Calculated properties

With r2SCAN meta-GGA, we obtain for tetragonal Hg3SnSe2Te2 (No. 123) a cell volume per atom of 26.9 Å³/atom. With r2SCAN meta-GGA, we obtain for Ti2IrAl5 (C2/m) a cell volume per atom of 15.3 Å³/atom. With HSE12s+SOC, we obtain for tetragonal PdIn6 (No. 123) a cell volume per atom of 24.7 Å³/atom. With CHGNet 0.3.0 (machine-learned potential), we obtain for Sc4ZrFe5 (P4/mmm) (at 4 GPa) a cell volume per atom of 14.7 Å³/atom. Calculations on hexagonal krypton (Kr) (No. 194) with r2SCAN+D3(BJ) yield a cell volume per atom of 46.3 Å³/atom. Calculations on rhombohedral Zr5Al2C3 (No. 166) with PET-OMAD-S (machine-learned potential) yield a cell volume per atom of 16.1 Å³/atom. Calculations on tetragonal KLaBr4 (No. 123) with LAK yield a cell volume per atom of 34.7 Å³/atom. With r2SCAN meta-GGA, we obtain for PdNi2Au2In (P3m1) (remark: doubtful: this method may have relaxed the cell to another structure than the given one) a cell volume per atom of 15.2 Å³/atom. With SCAN+rVV10, we obtain for Mg2Sc6O (Fm-3m) (-3% biaxial strain in the (110) plane) a cell volume per atom of 19.8 Å³/atom. Calculations on delta-Pd2Al3 with MACE-MPA-0 (machine-learned potential) yield a cell volume per atom of 16.2 Å³/atom. With PET-OMat-S (machine-learned potential), we obtain for KIn2TiCl6 (R3) (-1% uniaxial strain along [1-100]) a cell volume per atom of 31.4 Å³/atom. Calculations on monoclinic RbZn2I5 (No. 5) with DFT (PBEsol) yield a cell volume per atom of 39.7 Å³/atom. In the lab, TaS2 (Fmm2) shows a volume of 35.06 Å³/atom (diffraction). Calculations on 1T-tantalum disulphide with SCAN+rVV10 yield a cell volume per atom of 19.2 Å³/atom. Calculations on tetragonal tungsten digermanide (WGe2) (No. 139) (under biaxial strain of +1.2% in the (110) plane) with DFT (PBEsol) yield a cell volume per atom of 15.2 Å³/atom. With DFT (PBEsol), we obtain for monoclinic Li2CrBr5 (No. 8) a cell volume per atom of 25.9 Å³/atom. Calculations on tetragonal Y4Rh3Pt (No. 123) (under biaxial strain of +3% in the (110) plane) with r2SCAN meta-GGA yield a cell volume per atom of 20.9 Å³/atom. Calculations on Cd5S4Se (R3m) with Stillinger-Weber (force field) yield a cell volume per atom of 25.4 Å³/atom. Experimentally, TaV2 (Fd-3m) has a volume of 15.29 Å³/atom (diffraction). Calculations on TaV2 Laves phase (No. 227) with r2SCAN meta-GGA yield a cell volume per atom of 14.9 Å³/atom. Experimentally, Cs2UO2Br4 (P21/c) has a volume of 33.03 Å³/atom (100 K, diffraction). With BEEF-vdW, we obtain for Cs2UO2Br4 (C2/m) a cell volume per atom of 36.3 Å³/atom. With DFT (PBEsol), we obtain for orthorhombic Zr2Rh4NiPd (No. 65) a cell volume per atom of 14.7 Å³/atom. Calculations on hexagonal Ta4InC2As (No. 187) with r2SCAN meta-GGA yield a cell volume per atom of 14.9 Å³/atom. Calculations on triclinic Sc2W2BC2 (No. 1) with DFT (PBEsol) yield a cell volume per atom of 13.0 Å³/atom. Calculations on Hf2V2C3N (R-3m) with HSE06 hybrid DFT yield a cell volume per atom of 10.4 Å³/atom. With r2SCAN meta-GGA, we obtain for tetragonal Ti4CoCu (No. 123) (under biaxial strain of +1% in the (110) plane) a cell volume per atom of 15.0 Å³/atom. With vdW-DF2, we obtain for hexagonal BaTaAs2 (No. 194) a cell volume per atom of 27.0 Å³/atom. With DFT (PBEsol), we obtain for tetragonal BaYBi (No. 139) a cell volume per atom of 36.0 Å³/atom. Calculations on orthorhombic RhCu2Al4 (No. 65) with DFT (PBEsol) yield a cell volume per atom of 14.2 Å³/atom. Calculations on cubic argon (Ar) (No. 225) (at p = 4.5 GPa) with r2SCAN+D3(BJ) yield a cell volume per atom of 25.4 Å³/atom. With MACE-MPA-0 (machine-learned potential), we obtain for MnNi3Pt (I4mm) (remark: not the ground state) a cell volume per atom of 12.5 Å³/atom. With r2SCAN meta-GGA, we obtain for Sr3Cu2Zn2As4 (P-3m1) a cell volume per atom of 22.4 Å³/atom. Calculations on Y4ZnPdAu2Al8 (Cm) (+1.5% uniaxial strain along [001]) with DFT (PBEsol) yield a cell volume per atom of 18.9 Å³/atom. Calculations on Zr3TiSb2As2 (P-6m2) (P3m1 order with 15% unlike pairs) with r2SCAN meta-GGA yield a cell volume per atom of 21.6 Å³/atom.